Calculated properties

AgInSTe [R3m]
functional: hybrid DFT (HSE06)
calculated energy gap: 0.00 eV

Hf1 In1 Sc2 [No. 123]
functional: HISS
calculated energy gap: 0.00 eV

Hf4 N2 Ti1 Zr1 [No. 65], 2/2 SL
functional: r2SCAN+SOC
calculated energy gap: 0.00 eV

Mo1 Ni3 Pd4 [No. 115]
functional: HISS
calculated energy gap: 0.00 eV

Cs2 Ge1 I6 Sn1 [No. 225], 1/1 SL
functional: PBEsol+D3(BJ)
remark: doubtful: the gap is so narrow that the bands may be crossed or inverted
calculated energy gap: 0.12 eV
measured: Cs2 Ge1 I6 Sn1 (alloy, R3m): band gap 1.5 eV (film, optical absorption)

Cd1 Pd3 [No. 194]
functional: HSE03
calculated energy gap: 0.00 eV

K2BrCl [P4/mmm], 3 + 3 superlattice
functional: DFT (r2SCAN)
calculated energy gap: 5.17 eV

LiCuGeSe3 [P1], 1 + 1 superlattice
functional: DFT (r2SCAN)
calculated energy gap: 0.40 eV

Mg1 O2 Zn1 [No. 156], 2/2 SL
functional: DFT-LDA
calculated energy gap: 1.58 eV
measured: Mg0.5Zn0.5O (alloy): band gap 4.5 eV (film)

MoWPt4Pd4 [P2/m], 1 + 1 superlattice
functional: TPSS
calculated energy gap: 0.00 eV

As2 Hg1 P2 Zn1 [No. 17], 2/2 SL
functional: hybrid DFT (HSE06)
calculated energy gap: 0.34 eV

As1 Ga2 In2 P1 Sb2 [No. 3], 2/2 SL
functional: r2SCAN+D3(BJ)
remark: doubtful: so small a gap may close between the k-points
calculated energy gap: 0.02 eV

Au2 Co1 Ni2 [No. 107]
functional: DFT (r2SCAN)
calculated energy gap: 0.00 eV

NiRuAl3 [Cmmm], 1 + 1 superlattice
functional: HSE03
calculated energy gap: 0.00 eV

Ba2 Ga1 Nb1 O6 [No. 225]
functional: DFT (PBEsol)
calculated energy gap: 3.36 eV

Cd2 Hg2 Mg2 S4 Se1 Te1 [No. 8], 2/2 SL
functional: DFT (PBEsol)
calculated energy gap: 0.66 eV

Cu1 Ga2 Hf2 Zn1 Zr2 [No. 160], 4/4 SL
functional: DFT (r2SCAN)
calculated energy gap: 0.00 eV

HfTiTe4 [C2/m]
functional: r2SCAN+D3(BJ)
calculated energy gap: 0.00 eV

Ag1 Te2 Y1 [No. 164]
functional: hybrid DFT (HSE06)
calculated energy gap: 1.23 eV

Cl1 I1 O4 Pb2 Sb2 [No. 38]
functional: hybrid DFT (HSE06)
calculated energy gap: 2.81 eV

Hf1 In1 Mg1 Zr1 [No. 51], 1/1 SL
functional: DFT (PBEsol)
calculated energy gap: 0.00 eV

Ge1 O4 Sn1 [No. 119], 1/1 SL
functional: GW (G₀W₀@PBE)
calculated energy gap: 3.02 eV

Ga4 S2 Se1 Te1 [No. 156], 1/1 SL
functional: rev-vdW-DF2
calculated energy gap: 0.25 eV

Mo3 S4 Se4 W1 [No. 6]
functional: r2SCAN+D3(BJ)
calculated energy gap: 0.98 eV

Li2 Rb1 Se1 Te1 Tl1 [No. 99], 1/1 SL
functional: CAM-B3LYP
calculated energy gap: 4.26 eV

Ni2ZrTi [Pm], 1 + 1 superlattice
functional: MVS
calculated energy gap: 0.00 eV

Bi1 Li2 Sb1 Sr2 Te6 [No. 2], 2/2 SL
functional: Hartree-Fock
calculated energy gap: 5.86 eV

Au1 Ni2 Pd2 [No. 47], 1/1 SL
functional: rVV10
calculated energy gap: 0.00 eV

TiSe [P-6m2]
functional: GFN1-xTB (tight binding)
calculated energy gap: 0.00 eV

Mo1 Pt2 [No. 71]
functional: WC
calculated energy gap: 0.00 eV

Si1 Te2 [No. 205]
functional: hybrid DFT (HSE06)
calculated energy gap: 0.00 eV

Br3 Cl3 Hf1 Ti1 [No. 157], 1/1 SL
functional: DFT-LDA
calculated energy gap: 0.00 eV